{"compound": "zinc-blende silicon carbide", "experiment": "highest zone-centre phonon = 797.5 cm⁻¹ (3C (zinc blende), 292 K, FTIR reflectance)", "method": "r2SCAN", "remark": "without LO-TO splitting", "top zone-centre optical mode [cm^-1]": 798}
{"compound": "ordered Zr0.5Hf0.5N", "space_group": "P-6m2", "method": "PBE", "remark": "without LO-TO splitting", "top zone-centre optical mode [cm^-1]": 630}
{"compound": "magnesium germanium nitride", "space_group": "R3m", "system": "-1% equibiaxial strain in (0001)", "method": "PET-OMAD-S (machine-learned potential)", "remark": "without LO-TO splitting", "top zone-centre optical mode [cm^-1]": 820}
{"compound": "Pt5InAs", "space_group": "P4/mmm", "method": "PET-OMat-S (machine-learned potential)", "remark": "without LO-TO splitting", "top zone-centre optical mode [cm^-1]": 228}
{"compound": "Sc3BSn", "space_group": "Pm-3m", "system": "uniaxial [111] strain of +2%, laterally clamped", "method": "PET-OMat-S (machine-learned potential)", "remark": "without LO-TO splitting", "top zone-centre optical mode [cm^-1]": 481}
{"compound": "ordered Ga0.5Al0.5Sb", "space_group": "Pmc21", "method": "PET-OMAD-S (machine-learned potential)", "remark": "without LO-TO splitting", "top zone-centre optical mode [cm^-1]": 313}
{"compound": "HfZr2AlN4", "space_group": "Pmm2", "method": "SevenNet-l3i5 (machine-learned potential)", "remark": "without LO-TO splitting", "top zone-centre optical mode [cm^-1]": 621}
{"compound": "GaBPSb", "space_group": "P3m1", "system": "-0.8% equibiaxial strain in (10-10)", "method": "LDA", "remark": "without LO-TO splitting", "top zone-centre optical mode [cm^-1]": 689}
{"compound": "Ge", "system": "sheet", "method": "PET-OMat-S (machine-learned potential)", "remark": "without LO-TO splitting", "top zone-centre optical mode [cm^-1]": 281}
{"compound": "HfZrGe2O8", "space_group": "Cm", "method": "MACE-MPA-0 (machine-learned potential)", "remark": "without LO-TO splitting", "top zone-centre optical mode [cm^-1]": 710}
{"compound": "CuCd2GaS4", "space_group": "I-42m", "system": "ε_biax = -3.6% in the (100) plane, all other strains zero", "method": "PBE", "remark": "without LO-TO splitting", "top zone-centre optical mode [cm^-1]": 345}
{"compound": "rock-salt TiN", "space_group": "Fm-3m", "system": "-1.5% uniaxial strain along [001]", "method": "PET-OMat-S (machine-learned potential)", "remark": "without LO-TO splitting", "top zone-centre optical mode [cm^-1]": 527}
{"compound": "hexagonal close-packed osmium", "method": "vdW-DF-cx", "remark": "without LO-TO splitting", "top zone-centre optical mode [cm^-1]": 220}
{"compound": "BC2P", "space_group": "P2221", "method": "PBE", "remark": "without LO-TO splitting", "top zone-centre optical mode [cm^-1]": 1006}
{"compound": "ordered Mg0.75Hg0.25Se", "space_group": "Pm", "method": "PET-OMat-S+D3(BJ) (machine-learned potential)", "remark": "without LO-TO splitting", "top zone-centre optical mode [cm^-1]": 305}
{"compound": "GeSn2", "space_group": "I-4m2", "method": "PBE", "remark": "without LO-TO splitting", "top zone-centre optical mode [cm^-1]": 204}
{"compound": "ordered Sn0.5Si0.5O2", "space_group": "Cmmm", "system": "ε_biax = +1.6% in the (100) plane, all other strains zero", "method": "LDA", "remark": "without LO-TO splitting", "top zone-centre optical mode [cm^-1]": 809}
{"compound": "PbGe3Se2Te2", "space_group": "C2/m", "method": "MACE-MPA-0 (machine-learned potential)", "remark": "without LO-TO splitting", "top zone-centre optical mode [cm^-1]": 157}
{"compound": "In2SeS", "space_group": "R3m", "system": "+0.75% uniaxial strain along [0001]", "method": "PET-OMat-S+D3(BJ) (machine-learned potential)", "remark": "without LO-TO splitting", "top zone-centre optical mode [cm^-1]": 261}
{"compound": "AlPb2BiO6", "space_group": "Fm-3m", "method": "SevenNet-l3i5 (machine-learned potential)", "remark": "without LO-TO splitting", "top zone-centre optical mode [cm^-1]": 685}
{"compound": "ordered Ge0.25Si0.75", "space_group": "Pmn21", "system": "+1.5% equibiaxial strain in (001)", "experiment": "Ge0.25Si0.75 (diamond-type random alloy, Fd-3m): highest zone-centre phonon = 502 cm⁻¹ (film, 300 K, Raman scattering)", "method": "GFN1-xTB (tight binding)", "remark": "without LO-TO splitting", "top zone-centre optical mode [cm^-1]": 428}
{"compound": "Li6O2ClBr", "space_group": "P4/mmm", "system": "+1.2% uniaxial strain along [001]", "method": "MACE-MPA-0 (machine-learned potential)", "remark": "without LO-TO splitting", "top zone-centre optical mode [cm^-1]": 510}
{"compound": "w-indium nitride", "experiment": "InN (F-43m): highest zone-centre phonon = 457 cm⁻¹ (film, Raman scattering)", "method": "PBEsol", "remark": "without LO-TO splitting", "top zone-centre optical mode [cm^-1]": 561}
{"compound": "Mg2AsBr", "space_group": "R3m", "system": "2 GPa", "method": "vdW-DF-cx", "remark": "without LO-TO splitting", "top zone-centre optical mode [cm^-1]": 343}